Cu2Co3PtAl2 (Pmmm, orthorhombic); PBEsol+DMFT; largest lasting moment of a d shell in the paramagnet: 1.217 μB; largest instantaneous moment of a d shell: 1.699 μB; mass enhancement of the quasiparticles: 2.617
CaRhPdGe2 (I-4m2, tetragonal); r²SCAN; formation energy: -0.77 eV/atom
CsMnBr3 (P63/mmc, hexagonal), (0001) in-plane biaxial strain of +2%, no out-of-plane cell relaxation; PBEsol+U (remark: not the ground state); net magnetic moment: 1.00 μB/atom
α-SnS (Pnma), +0.8% biaxial strain in the (001) plane; r²SCAN; longest distance from Sn to its first shell of neighbours: 2.654 Å; strain normal to the (001) plane: -1.187 %
Ca2CoNi3 (C2/m), +3.6% uniaxial strain along [010]; r²SCAN; volume: 15.6 Å³/atom
V5CrMn6 (Immm, orthorhombic); GGA-PBEsol; volume: 11.4 Å³/atom
Ca2CuF8 (C2/m, monoclinic); LC-ωPBE; computed band gap: 6.62 eV
Rb4Mg2SnSi (Amm2, orthorhombic); GGA-PBEsol; shear modulus (Hill average): 7.14 GPa; Young's modulus (Hill average): 18.23 GPa; Poisson's ratio (Hill average): 0.276; longitudinal speed of sound in a polycrystal: 2.855 km/s; transverse speed of sound in a polycrystal: 1.587 km/s; elastic Debye temperature: 154.7 K
Co3Ni (R-3m, rhombohedral); AM05; net magnetic moment: 1.36 μB/atom
KGaSiS4 (I-4), I-4 order with 100% unlike pairs; HSE; lattice constant a: 6.516 Å; lattice constant c: 8.324 Å; density: 2.492 g/cm³; mean distance to the nearest neighbour: 2.292 Å
LiScNbCoCu2Al3 (Pm, monoclinic); PET-OMat-S (machine-learned potential); volume: 15.3 Å³/atom
Mn5Co (Cmmm); GGA-PBEsol (remark: doubtful: the run may have ended in a false, metastable or unconverged electronic or spin state); volume: 10.2 Å³/atom
Ba2PbS3 (P-3m1, trigonal), lattice fixed to that of Ba2CaS3; DD-r2SCANH; computed smallest direct gap: 3.242 eV
In2Pb7 (P-31m, trigonal); r²SCAN; volume: 30.3 Å³/atom
MnZn (P4/mmm, tetragonal); r2SCAN-L; volume: 13.7 Å³/atom; vs measured: MnZn (Pm-3m): volume = 14.47 Å³/atom (diffraction)
CI3F3Si (C2/m); vdW-DF-C09; mean electron effective mass: 1.15 m_e
BaAgCuAs2 (P4/nmm, tetragonal); PET-MAD-S 1.6 (machine-learned potential); formation energy: -0.61 eV/atom
L10 FeNi (P4/mmm, tetragonal), under 8 GPa pressure; WC; net magnetic moment: 1.51 μB/atom; vs measured: Fe0.5Ni0.5 (alloy, Fm-3m) at ambient pressure: saturation moment per atom = 1.69 μB (experimental value quoted from Swartzendruber et al.)
Sc2GeAt2 (R-3m), -3% biaxial strain in the (0001) plane, other dimensions held; r2SCAN+D3(BJ); density of states within about 0.2 eV of the Fermi level: 0.150 states/eV per atom; energy relative to the unstrained cell: 20.10 meV/atom; mean in-plane stress, positive in tension: -3.637 GPa
KBrI6 (R-3m, rhombohedral); r²SCAN (remark: doubtful: it relaxed to a cell whose proportions differ from the given one's by over 8%); volume: 49.9 Å³/atom
Cu2Al3 (P-3m1, trigonal), uniaxially strained by +0.8% along [1-100]; r²SCAN; density of states within about 0.2 eV of the Fermi level: 0.219 states/eV per atom; energy relative to the unstrained cell: 0.379 meV/atom; uniaxial stress, positive in tension: 1.139 GPa
HfCdMg2 (P4/mmm, tetragonal); BEEF-vdW; density of states within about 0.2 eV of the Fermi level: 0.749 states/eV per atom; mean Fermi velocity: 4.213 10⁵ m/s
Mn3WO8 (P2, monoclinic); HSE (remark: not the ground state); computed band gap: 0.00 eV
Ge4Si7C (P3m1, trigonal), +0.75% biaxial strain parallel to (0001); r²SCAN; energy relative to the unstrained cell: 1.442 meV/atom; mean in-plane stress, positive in tension: 1.575 GPa
NpCuTe2 (P21/c); DFT-LDA; volume: 23.2 Å³/atom
Cr2TaZrC4 (P2/m, monoclinic); r²SCAN (remark: not the ground state); formation energy: -0.39 eV/atom
C4H5N3Se (P-1, triclinic), under 4.5 GPa pressure; r2SCAN+D3(BJ); lattice constant a: 6.155 Å; lattice constant b: 6.226 Å; lattice constant c: 6.458 Å; density: 2.487 g/cm³; mean distance to the nearest neighbour: 1.184 Å; shortest distance from N to its first shell of neighbours: 1.030 Å
Ni2CoAl3 (P4/mmm, tetragonal), lattice fixed to that of Pt2CoAl3; GGA-PBEsol; bulk modulus: 93 GPa
Pd5PbAs (P4/mmm, tetragonal), -2.4% biaxial strain parallel to (001); GGA-PBEsol; mean in-plane stress, positive in tension: -5.773 GPa
Ta3B2 (P4/mbm), -4.5% biaxial strain in the (110) plane; MACE-MPA-0 (machine-learned potential); energy relative to the unstrained cell: 104.9 meV/atom; mean in-plane stress, positive in tension: -30.20 GPa
Nb2TiN3 (Immm, orthorhombic); PET-OMat-S (machine-learned potential); volume: 10.6 Å³/atom
C6H6O4 (P21, monoclinic); EV93; mean electron effective mass: 2.97 m_e